First-principles data

crystal & space group & system & method & remark & result & experiment \\
\hline
Be$_{3}$MgS$_{2}$Te$_{2}$ & R3m, rhombohedral & - & PBEsol+D3(BJ) & - & electron effective mass m* 0.40 m_e & - \\
Mn$_{3}$Ge & Pm$\bar{3}$n, cubic & -1% uniaxial strain parallel to [001] & SevenNet-l3i5 (machine-learned potential) & - & strain energy 0.514 meV/atom; uniaxial stress (+ tensile, − compressive) -1.500 GPa & - \\
Ge$_{4}$SSe$_{3}$ & Pmmm, orthorhombic & - & GGA-PBEsol & - & heat of formation -0.24 eV per atom & - \\
elemental iron & Fm$\bar{3}$m, cubic & - & PET-OMat-S (machine-learned potential) & - & modulus of rigidity (Hill average) 99.91 GPa; VRH-averaged elastic modulus E 229.4 GPa; c$_{11}$ 168.6 GPa; c$_{12}$ 78.61 GPa; c$_{44}$ 169.1 GPa; isotropic Poisson ratio (VRH) 0.148 & Fe (Im-3m): shear modulus = 80 GPa (99.9+% purity), Poisson's ratio = 0.286 (300 K); Fe (bcc, Im-3m): Young's modulus = 200 GPa (average) \\
L10 NiFe & - & (001) in-plane biaxial strain of +0.75% & EAM (force field) & - & strain energy 0.435 meV/atom; average in-plane stress (tensile positive) 0.782 GPa & - \\
Pd$_{3}$Ni$_{3}$GeSi$_{2}$ & P$\bar{6}$, hexagonal & - & r²SCAN+rVV10 & doubtful: it includes the strain energy of another functional's geometry & heat of formation -0.57 eV per atom & - \\
TaNb$_{2}$N$_{3}$ & Immm, orthorhombic & - & revPBE & doubtful: it includes the strain energy of another functional's geometry & heat of formation -0.80 eV per atom & - \\
CrTi$_{2}$HfN$_{4}$ & Pmmm, orthorhombic & (001) in-plane biaxial strain of +1% & GGA-PBEsol & - & a-axis length 3.056 Å; unit cell dimension b 4.338 Å; unit-cell edge length c 5.919 Å; density 8.090 g/cm³; average nearest-neighbor distance ⟨d$_{NN}$⟩ 2.095 Å; d$_{min}$(Ti–first shell) 2.069 Å & - \\
hexagonal germanium(IV) oxide & - & -0.75% uniaxial strain parallel to [1$\bar{1}$00] & GGA-PBEsol & - & computed electronic band gap 3.37 eV & unstrained GeO2 (hexagonal, quartz type, P3121): band gap = 6.6 eV \\
smithsonite (zinc(II) carbonate) & R$\bar{3}$c, rhombohedral & - & GGA-PBEsol & - & atomic volume 9.3 A^3/atom & volume = 9.39 Å³/atom (diffraction) \\
AlGa2P3 & P3m1 & - & GFN1-xTB (tight binding) & - & c$_{44}$ 33.92 GPa; isotropic Poisson ratio (VRH) 0.268; Vickers hardness (empirical model) 5.748 GPa; isotropic aggregate V$_{P}$ 6.080 km/s; aggregate shear-wave velocity V$_{S}$ 3.425 km/s; θ$_{D}$ from elastic constants 404.1 K & - \\
delta-MoN & P63mc & +0.75% biaxial strain in the (0001) plane & DFT-LDA & - & DOS within ~0.4 eV of E$_{F}$ 0.389 states/eV per atom; strain energy 2.205 meV/atom; average in-plane stress (tensile positive) 4.919 GPa & - \\
Ge$_{3}$C & P3m1, trigonal & - & GGA-PBE & - & lowest zone-center optical phonon frequency (negative if imaginary) 66.60 1/cm & - \\
silver antimony disulfide & R$\bar{3}$m, rhombohedral & - & GGA-PBE & - & atomic volume 21.5 A^3/atom & AgSbS2 (C2/c): volume = 23.17 Å³/atom (diffraction) \\
Cd2MgSSe2 & I-4m2 & - & GGA-PBE & without LO-TO splitting & highest phonon wavenumber at q = 0 (without LO–TO splitting) 296 1/cm & - \\
Sr$_{2}$LaNbO$_{6}$ & Amm2, orthorhombic & - & DFT-LDA & - & electron effective mass m* 0.51 m_e & - \\